* (101) Ag₉Cu surface (P4/mmm), 11.3 Å film: HSE03 theoretical band-gap energy 0.0 eV
* VPt2SSe5 (Cm), sheet, 2 layers: rVV10 theoretical band-gap energy 0.2 eV
* (0001) AuPd₃Sb₈ surface (R-3), 7.5 Å film: PBEsol theoretical band-gap energy 0.0 eV
* (110) LuZn₂ surface (Imma), 3.7 Å film: HSE06 theoretical band-gap energy 0.0 eV
* (010) double perovskite La₂LiNbO₆ surface, 11.5 Å film: r2SCAN theoretical band-gap energy 3.6 eV
* (100) AgAlCu₂ surface (Pmmn), 8.6 Å film: PBEsol theoretical band-gap energy 0.0 eV
* (100) Ba₂CuN₂ surface (I4/mmm), 6.0 Å film: HSE12s theoretical band-gap energy 0.0 eV
* Hf₂Se₇TeTi₂ (Pm), 2D slab, 1 layer: r2SCAN+D3(BJ) theoretical band-gap energy 0.0 eV
* TiTa2NbC4 (I-4m2): r2SCAN theoretical band-gap energy 0.0 eV
* CuMgP (P6₃mc): HSE06 theoretical band-gap energy 1.0 eV
* Cs2GeCl3Br (Fmm2): GW (G₀W₀@PBE) theoretical band-gap energy 2.7 eV
* CrRh4 (I4/m): r2SCAN theoretical band-gap energy 0.0 eV
* γ′-GaSe, 2D slab, 3 layers: HSE12s theoretical band-gap energy 2.2 eV; vs experiment: GaSe (monolayer, P-6m2): band gap 3.5 eV (monolayer, film, scanning tunnelling spectroscopy)
* ScTi2PtN (I4/mcm), (100) surface, 11.4 Å film: HISS theoretical band-gap energy 0.0 eV
* langasite-type Ga₅La₃O₁₄Sn: HSE06 theoretical band-gap energy 5.2 eV; vs experiment: band gap 4.6 eV (langasite family)
* (010) Hf₂IrO₈Ti surface (Cmm2), 10.1 Å film: HISS theoretical band-gap energy 0.0 eV
* BiCdCu (F-43m): HSE12 theoretical band-gap energy 0.0 eV
* I₂Sr (R-3m), 2D slab, 3 layers: HISS theoretical band-gap energy 5.3 eV
* HSe₂V (R3m): PBEsol+DMFT theoretical band-gap energy 0.8 eV
* Fe11Si (Cmmm): PBEsol theoretical band-gap energy 0.0 eV
* N₂Ta₂Ti₃Zr₃ (Fmmm): r2SCAN theoretical band-gap energy 0.0 eV
* (100) Ba₂CaS₃ surface (Immm), 8.6 Å film: HLE17 theoretical band-gap energy 3.0 eV
* WGeAs (C2/m), (100) surface, 12.0 Å film: BEEF-vdW theoretical band-gap energy 0.0 eV
* (010) Ag₃BrI₂ surface (Imm2), 6.7 Å film: LDA theoretical band-gap energy 2.0 eV
* BaLaCuS3 (Cmcm): HSE06 theoretical band-gap energy 2.3 eV
* Hf₆PtTe₂ (P-62m): rMS-RPBEl theoretical band-gap energy 0.0 eV
* Co₄Hf₃In₄Ni₄Zr (P-43m): PBEsol+DMFT theoretical band-gap energy 0.0 eV
* TaCu5 (P4/mmm), (101) surface, 10.5 Å film: HSE06 theoretical band-gap energy 0.0 eV
* Co₂Fe₇TiVW (Cm): PBEsol theoretical band-gap energy 0.0 eV
* SrLa5In6 (Immm): BLYP theoretical band-gap energy 0.0 eV
* (001) Cu₅Pt₂ surface (C2/c), 13.6 Å film: HSE06 theoretical band-gap energy 0.0 eV
* Ti2Sn (Cmcm), (001) surface, 4.4 Å film: HSE06 theoretical band-gap energy 0.0 eV